Formula; Symmetry; System; Functional; Mean atomic volume [A^3/atom]; observed
PdPt3; Cmmm; +1% uniaxial strain parallel to [100]; EAM (force field); 14.9; -
phenacite-type Ge3N4; -; biaxially strained by +1.2% in the (0001) plane; PET-OMat-S (machine-learned potential); 13.0; -
La2Rb2Sb2O; Imm2; -; MACE-MPA-0 (machine-learned potential); 32.3; -
TiZrSr2O6; Pmm2; -; MACE-MPA-0 (machine-learned potential); 13.8; -
Sn8S2Se3Te3; Pmm2; biaxially strained by +2% in the (010) plane; SevenNet-0 (machine-learned potential); 30.5; -
VZrN2; R-3m; under an applied pressure of 6 GPa; PET-OMat-S (machine-learned potential); 10.3; -
HfZrN2; P-3m1; -; DFT-r2SCAN; 12.3; -
Ga3InAs4; Cm; biaxially strained by +0.8% in the (100) plane; PET-OMat-S+D3(BJ) (machine-learned potential); 24.7; -
cubic TiC; -; under an applied pressure of 2.5 GPa; AM05; 9.8; TiC (Fm-3m) at ambient pressure: volume 10.13 Å³/atom (diffraction)
Ir4ScSr; F-43m; biaxially strained by +4.5% in the (001) plane; DFT-PBEsol; 18.0; -
Hf2CB; R-3m; -; DFT-PBEsol; 13.0; -
Hg3ScC; Pm-3m; -; PET-OMat-S (machine-learned potential); 20.8; -